Mo2Ru3 (space group R-3m), +1% biaxial strain in the (10-10) plane
functional: GGA-PBE
V/N: 14.8 Å^3/atom

zinc-blende silicon carbide, (001)-plane biaxial strain: -1%
functional: GFN1-xTB (tight binding)
strain energy per atom: 2.494 meV per atom
avg. in-plane stress (+ = tension): -3.574 GPa

GeSi₅N₈ (space group R3̄m, no. 166)
functional: GGA-PBEsol
lowest ω_opt(Γ) (< 0 if imaginary): 219.6 1/cm
one-third of the trace of the high-frequency dielectric tensor: 5.551
directionally averaged long-wavelength refractive index: 2.356
n_e − n_o: 0.025

Ga₄InN₅ (space group R3̄m, no. 166), biaxially strained by +1% in the (0001) plane, cell otherwise fixed
functional: GFN1-xTB (tight binding)
strain energy per atom: 2.089 meV per atom
avg. in-plane stress (+ = tension): 2.786 GPa

Cr3FeO6 (space group R3)
functional: rigid-ion Morse (force field)
isotropic shear modulus μ (Hill approximation): 114.8 GPa
Young's modulus (Voigt–Reuss–Hill average): 296.2 GPa
C11: 390.9 GPa
C12: 167.0 GPa
C13: 163.9 GPa
C33: 350.8 GPa

GeSiO4 (space group I41md)
functional: r2SCAN+D3(BJ)
theoretical direct band gap: 3.804 eV

α-sodium molybdate
functional: rev-vdW-DF2
effective mass of electrons: 4.43 m₀

Hf₃ZrSe₈ (space group Pmm2, no. 25)
functional: GGA-PBE
remark: doubtful: it includes the strain energy of another functional's geometry
formation energy: -1.04 eV per atom

AuCuSc₂O₄ (space group P6̄m2, no. 187), at 9 GPa
functional: GGA-PBEsol
V/N: 12.4 Å^3/atom

ZnO (space group F-43m)
functional: MACE-MPA-0 (machine-learned potential)
incompressibility: 129 GPa
experiment: ZnO (zincite, P63mc): bulk modulus = 138.9 GPa (polycrystal, 298 K, isothermal, 99% dense, ultrasonic interferometry)

Cd2SeTe (space group R3m)
functional: HSE06@PBE
theoretical direct band gap: 0.898 eV

NbPI (space group P-6m2), at 2 GPa
functional: rev-vdW-DF2
cell parameter a: 3.487 angstrom
cell length c: 12.53 angstrom
volumetric mass density: 6.314 g/cm^3
average distance from each atom to its closest neighbor: 2.672 angstrom
shortest I–X distance (X in the first shell): 2.828 angstrom
maximum first-shell bond length around iodine: 2.828 angstrom

Mn₃Fe₉Co₄ (space group Pmmm, no. 47), +1.5% strain applied along the [001] axis
functional: GGA-PBE
maximum first-shell bond length around cobalt: 2.464 angstrom
average lateral strain: -0.541 %

Co₂Au₂In₃Al₃ (space group Pm, no. 6), (001)-plane biaxial strain: +1.2%
functional: LDA
remark: doubtful
DOS within ~0.2 eV of E_F: 0.343 states/eV per atom

Ag3CuNi2Sn2 (space group Pm), +1% uniaxial strain along [001]
functional: r²SCAN
V/N: 16.0 Å^3/atom

Ca₂Sc₂CAs₂ (space group P6̄m2, no. 187), +2.4% strain applied along the [0001] axis
functional: GGA-PBEsol
average lateral strain: -0.603 %

ScAlO3 (space group Pm-3m)
functional: MS2
theoretical band gap E_g: 1.81 eV

cadmium thiogallate (CdGa₂S₄)
functional: r²SCAN
hole conductivity effective mass (directional harmonic mean): 0.544 m₀
experiment: hole mass = 0.59 m_e (single crystal, 10 K, analysis of measured exciton spectra)

GaInAsSb (space group Pmm2, no. 25), -1% strain applied along the [010] axis
functional: GGA-PBE
lowest ω_opt(Γ) (< 0 if imaginary): 49.73 1/cm

T2-MgAl₂C₂
functional: PET-OMAD-S (machine-learned potential)
formation energy: -0.08 eV per atom

Ti2NbN3 (space group P-3m1), -1% biaxial strain in the (0001) plane
functional: GGA-PBE
out-of-plane strain normal to (0001): 0.893 %

GdAgZrO4 (space group Pbcm)
functional: PBE+U
V/N: 15.5 Å^3/atom

Ge2ZrHfO6 (space group P4/mmm)
functional: GGA-PBE
remark: doubtful
effective mass of electrons: 0.29 m₀

α-vanadium pentoxide
functional: GGA-PBEsol
V/N: 12.6 Å^3/atom
experiment: volume = 12.91 Å³/atom (diffraction)